r2SCAN+rVV10 run on tetragonal Na2In2GeS6 (I-42d, tetragonal) finished: cell volume per atom = 26.0 Å^3/atom [experiment: Na2In2GeS6 (Cc): volume 25.07 Å³/atom (293 K, diffraction)]
r2SCAN+rVV10 run on triclinic PdTeS (P-1, triclinic) finished: calculated E_gap = 0.00 eV
DFT-HSE06 run on NaCuZnS2 (P3m1) finished: calculated E_g^dir = 1.43 eV
r2SCAN+U+rVV10 run on monoclinic CrVF5 (C2/c, monoclinic) finished: maximum local moment m_max = 3.05 Bohr magnetons, magnetisation μ_0M = 0.00 T, energy of the lowest non-ferromagnetic order relative to the ferromagnetic state = -1 meV per magnetic atom [experiment: saturation moment per atom 0.123 μB]
DFT-r2SCAN run on hexagonal VB4N4 (P63/mmc, hexagonal) finished: maximum local moment m_max = 0.89 Bohr magnetons, magnetisation μ_0M = 0.00 T, modulus of the electron spin polarization P(E_F) = 0.0 %, energy of the lowest non-ferromagnetic order relative to the ferromagnetic state = -38 meV per magnetic atom
DFT-r2SCAN run on RbCu2Br3 (Cmcm) finished: cell volume per atom = 28.5 Å^3/atom
DFT-HSE06 run on KSnSb (P63mc) finished: calculated E_g^dir = 0.72 eV
DFT-HSE06 run on tetragonal AgScSe2 (I41md, tetragonal) finished: calculated E_g^dir = 2.10 eV
r2SCAN+U run on orthorhombic Hg2VF6 (Imma, orthorhombic) finished: net magnetic moment μ = 0.00 μB/atom
DFT-r2SCAN run on tetragonal NbCuAlH (P4/nmm, tetragonal) finished: rigidity modulus = 69 GPa, Young's modulus of elasticity = 181 GPa
DFT-r2SCAN run on orthorhombic ZnRhF7 (Imma, orthorhombic) (remark: the magnetic order is undecided) finished: net magnetic moment μ = 0.00 μB/atom
r2SCAN+U run on rhombohedral Rb3Cr2Cl9 (R3m, rhombohedral) finished: calculated E_g^dir = 2.79 eV
DFT-r2SCAN run on orthorhombic Ca2CoFeO5 (Pmc21, orthorhombic) finished: cell volume per atom = 12.4 Å^3/atom [experiment: Ca2CoFeO5 (Pbcm): volume 12.24 Å³/atom (293 K, diffraction)]
HSEsol run on hexagonal KZnAs (P-6m2, hexagonal) finished: calculated E_gap = 1.03 eV
DFT-r2SCAN run on ThGeTe (I4/mmm) finished: cell volume per atom = 27.5 Å^3/atom
DFT-r2SCAN run on rhombohedral LuY4Ag2Au3 (R-3m, rhombohedral) finished: mass per unit volume = 9.66 g/cm3, formation energy ΔE_cp relative to the most competing phases = 15 meV atom⁻¹, E_coh = 4.37 eV/atom, total density of states (TDOS) at E_F = 0.52 per eV per atom
DFT-HSE06 run on rhombohedral CaHfO3 (R3c, rhombohedral) finished: net magnetic moment μ = 0.00 μB/atom
DFT-HSE06 run on tetragonal Cs2PtI4 (P4/mmm, tetragonal) finished: calculated E_g^dir = 2.53 eV
DFT-r2SCAN run on rhombohedral Mg3N2 (R-3c, rhombohedral) finished: mass per unit volume = 2.80 g/cm3, formation energy ΔE_cp relative to the most competing phases = 56 meV atom⁻¹, E_coh = 3.81 eV/atom [experiment: Mg3N2 (Ia-3): density 2.712 g/cm³ (298 K), cohesive energy 439.58 kcal/mol (0 K)]
DFT-r2SCAN run on W2FeB2 (Immm) finished: rigidity modulus = 201 GPa, Young's modulus of elasticity = 498 GPa
r2SCAN+rVV10 run on tetragonal La2SnTe3 (P42/nmc, tetragonal) finished: net magnetic moment μ = 0.00 μB/atom
DFT-r2SCAN run on trigonal K3Al2H9 (P-3m1, trigonal) finished: cell volume per atom = 12.9 Å^3/atom
r2SCAN+rVV10 run on monoclinic Fe2TeO6 (P21, monoclinic) finished: E_f = -1.46 eV/atom
r2SCAN+D4 run on monoclinic SbSe2Br7 (P21/m, monoclinic) finished: cell volume per atom = 32.0 Å^3/atom
DFT-r2SCAN run on cubic La3ZnBr3 (Pm-3m, cubic) finished: E_f = -1.49 eV/atom
DFT-r2SCAN run on KCuTe (P63/mmc) finished: mass per unit volume = 4.45 g/cm3, formation energy ΔE_cp relative to the most competing phases = -4 meV atom⁻¹, E_coh = 3.04 eV/atom
DFT-r2SCAN run on 4H-ZnS finished: E_f = -0.98 eV/atom [experiment: ZnS (sphalerite, F-43m): formation enthalpy -202.9 kJ/mol (298 K)]
DFT-r2SCAN run on monoclinic NaYO2 (C2/c, monoclinic) finished: r2SCAN electronic dielectric constant = 3.43
DFT-r2SCAN run on monoclinic Li3Mg2IrO6 (C2/m, monoclinic) finished: cell volume per atom = 9.2 Å^3/atom
DFT-r2SCAN run on TbNiSb2 (P4/nmm) (remark: 4f moments left out) finished: net magnetic moment μ = 0.00 μB/atom
r2SCAN+U run on monoclinic Li2Fe3OsO8 (Cc, monoclinic) finished: maximal altermagnetic spin-splitting energy = 0.24 eV, mean altermagnetic band splitting = 0.068 eV, energy of the lowest non-altermagnetic order relative to the lowest altermagnetic order = 4.2 meV per magnetic atom
DFT-r2SCAN run on rhombohedral Pt2Cd7Zn (R-3m, rhombohedral) finished: mass per unit volume = 8.80 g/cm3, formation energy ΔE_cp relative to the most competing phases = 19 meV atom⁻¹, E_coh = 2.29 eV/atom, total density of states (TDOS) at E_F = 0.22 per eV per atom